Calculated properties

HgGeSb2 (R3m) by GGA-PBEsol => lattice parameter a 4.490 Å, lattice parameter c 21.75 Å
WHfO5 (Pm), substitutional nitrogen on the oxygen site (N_O) (site 4 of 5), x_N = 2.86% by r²SCAN (remark: doubtful: the cells may differ in a second way, such as a distortion that only some of them made, so their differences needn't come from the stated change) => DOS within ~0.4 eV of E_F 0.081 states/eV per atom
CuHfGe (I4/mmm), (001) face, slab thickness = 20.0 Å by revPBE (remark: doubtful: it includes the strain energy of another functional's geometry) => specific surface energy 1.66 J/m^2
diamond cubic Si by GGA-PBEsol => bulk modulus 94 GPa [measured: bulk modulus 100 GPa (single crystal, 298 K, from single-crystal elastic constants)]
WSSe (P-3m1), isolated sheet, number of layers: 2 by GGA-PBE => theoretical band-gap energy 1.06 eV [measured: WSSe (P3m1): optical gap 1.89 eV (film, 1 layer, 4 K, reflectance contrast and photoluminescence)]
NiTiSi (P4/nmm), (001) face, slab thickness = 18.6 Å by GGA-PBEsol => DOS within ~0.2 eV of E_F 0.549 states/eV per atom
ordered Hf0.5Zr0.5SiO4 (I-4m2), substitutional gallium on the silicon site (Ga_Si) (site 1 of 2), site fraction 1/6 by MACE-MPA-0 (machine-learned potential) => substitutional energy 5.06 eV
SnPb2S3 (P-3m1), neutral tin on the sulfur site (Sn_S) (next to 6 Pb), 24-atom simulation cell by GGA-PBEsol => average outward relaxation of the first-neighbor shell around the defect 0.035 Å, largest host-atom relaxation distance 0.111 Å
MgAu, slab model of the (110) surface, ~9 Å thick by GGA-PBE => electron work function 3.90 eV
ThGeSe (I4/mmm), substitutional bismuth on the germanium site (Bi_Ge), site fraction 1/10 by GGA-PBEsol => substitutional energy 0.34 eV
CoNiCu (P3m1), (11-20) surface, 3.7 Å film by GGA-PBEsol => mean nearest-neighbor separation 2.336 Å, geometric slab thickness excluding atomic radii 2.451 Å, separation of the closest pair of atoms 2.170 Å
Pb5Sb (R32), neutral vacancy on the lead sublattice (V_Pb) (next to 10 Pb and 2 Sb), 24-atom simulation cell by optB88-vdW => DOS within ~0.4 eV of E_F 0.542 states/eV per atom